Simulation summary

Compound & Symmetry & System & Theory & Remark & Volume [Å³/atom] & observed \\
\hline
monoclinic SnSb$_{2}$O$_{6}$ & C2/c & - & LDA & - & 12.5 & - \\
orthorhombic MgCuAgI$_{4}$ & Aem2 & - & PBEsol & - & 33.5 & - \\
tetragonal In$_{4}$Ga$_{2}$Sb$_{3}$As$_{3}$ & P-4m2 & - & PET-MAD-S 1.6 (machine-learned potential) & - & 29.6 & - \\
W2ZnC & R-3m & - & vdW-DF & - & 13.6 & - \\
triclinic Co$_{2}$NiPd$_{2}$Al$_{5}$ & P-1 & - & MACE-MPA-0 (machine-learned potential) & - & 12.8 & - \\
rhombohedral AgInSeTe & R3m & - & MACE-MPA-0 (machine-learned potential) & - & 32.2 & - \\
ilmenite magnesium titanium trioxide & - & [0001] axis strained uniaxially by -1.5% & PBEsol & - & 10.1 & unstrained MgTiO3 (R-3): volume = 10.25 Å³/atom (diffraction) \\
tetragonal SbSO & I4/mmm & at 6 gigapascals & HSE06 & - & 16.2 & - \\
bcc elemental iron & Im-3m & - & PBEsol & - & 11.0 & volume = 11.84 Å³/atom (diffraction) \\
orthorhombic ordered Ta$_{0.5}$Nb$_{0.5}$NiSi & Pmn2$_{1}$ & at 8 gigapascals & HSE06 & - & 12.8 & - \\
monoclinic Mg$_{5}$FeS$_{6}$ & C2/m & - & PBEsol & - & 17.0 & - \\
Sr2AlBiO6 & I4/m & - & PBEsol & - & 12.5 & - \\
tetragonal Fe$_{9}$Co$_{2}$Pt & P4/mmm & - & SevenNet-0 (machine-learned potential) & doubtful: it relaxed to a cell whose proportions differ from the given one's by over 8% & 12.1 & - \\
cubic ScOs$_{2}$ & Fd-3m & - & r²SCAN & - & 16.6 & - \\
trigonal ordered Sc$_{4.5}$Al$_{1.5}$N & P-3m1 & at 4 gigapascals & MACE-MPA-0 (machine-learned potential) & - & 17.9 & - \\
tetragonal CuMoFe$_{2}$Pt$_{4}$ & P4/mmm & under biaxial strain of +0.75% in the (001) plane & CHGNet 0.3.0 (machine-learned potential) & - & 14.4 & - \\